First-principles data

Calculations on ilmenite sodium niobium oxide(10$\bar{1}$1) surface (13.4 Å film) with PBE yield an E$_{vac}$ − E$_{CBM}$ of 2.6 eV. With HSE06, we obtain for the (110) surface of AlSb (F-43m) (13.1 Å film) an E$_{vac}$ − E$_{CBM}$ of 4.0 eV. As measured, it has an electron affinity of 3.6 eV ((110) face, photoelectric threshold minus the band gap). Calculations on orthorhombic In$_{3}$P$_{2}$As(010) surface (Imm2) (18.9 Å film) with r²SCAN yield an E$_{vac}$ − E$_{CBM}$ of 4.2 eV. Calculations on orthorhombic Hf$_{3}$SiO$_{8}$(010) surface (Cmmm) (9.9 Å film) with PBEsol yield an E$_{vac}$ − E$_{CBM}$ of 4.9 eV. Calculations on a two-dimensional (2D) nanosheet of SnGeSe$_{2}$ with SCAN (remark: doubtful) yield an E$_{vac}$ − E$_{CBM}$ of 3.7 eV. Calculations on an atomically thin sheet of aluminum chloride (AlCl₃) (C2/m, #12) (3 layers) with PBE+D3(BJ) yield an E$_{vac}$ − E$_{CBM}$ of 2.5 eV. With LDA, we obtain for wurtzite SiGe(11$\bar{2}$0) surface (P6$_{3}$mc) (3.9 Å film, hydrogen-capped) an E$_{vac}$ − E$_{CBM}$ of 2.7 eV. Calculations on the (100) surface plane of orthorhombic barium disulfide (BaS$_{2}$) (Cmmm) (4.3 Å film) with PBE yield an E$_{vac}$ − E$_{CBM}$ of 2.2 eV.